Simulation summary

- IrRu2 (space group Immm): DFT (r2SCAN) electron-phonon resistivity at 300 K 8 μΩ-cm
- CuAu-ordered CuGaS2: OFR2 theoretical direct gap Eg,dir 0.646 eV; vs experimental value: CuGaS2 (chalcopyrite, I-42d): band gap 2.4 eV (direct)
- ScZr3C (space group Pm-3m): hybrid DFT (HSE06) formation energy -0.3 eV/atom
- Cd6SeS3Te2 (space group No. 5): BEEF-vdW formation energy -0.6 eV/atom
- Ta6CN5 (space group R32): r2SCAN+rVV10 average DOS within approximately ±0.4 eV of the Fermi level 0.311 states/eV per atom
- rutile-type IrO2: DFT (r2SCAN) average DOS within approximately ±0.4 eV of the Fermi level 0.464 states/eV per atom
- CaMg2H6 (space group No. 123): LAK atomic volume 12 Å³/atom
- TiIrAgAl6 (space group No. 99): DFT (LDA) average DOS within approximately ±0.2 eV of the Fermi level 0.401 states/eV per atom
- Cd4SSe3 (space group Pmn21), at 1.5 GPa: hybrid DFT (HSE06) (remark: without LO-TO splitting) highest optical phonon frequency at Γ 276 1/cm
- FePt2Mn (space group C2/m): DFT (r2SCAN) magnetic moment 2.1 μ_B/atom
- Ge3Si7 (space group No. 119): DFT (r2SCAN) atomic volume 21 Å³/atom
- K2PdBr4 (space group No. 139): rev-vdW-DF2 atomic volume 33 Å³/atom; vs experimental value: K2PdBr4 (P4/mmm): volume 33.79 Å³/atom (diffraction)
- Ti4AlN2S (space group No. 187): DFT (LDA) atomic volume 12 Å³/atom
- Fe2CoPt2Ni (space group P4mm): DFT (r2SCAN) (remark: without LO-TO splitting) highest optical phonon frequency at Γ 259 1/cm
- GaSc2Au (space group No. 225): DFT (LDA) formation energy -0.8 eV/atom
- TiRhPt (space group Imm2): r2SCAN+SOC formation energy -0.7 eV/atom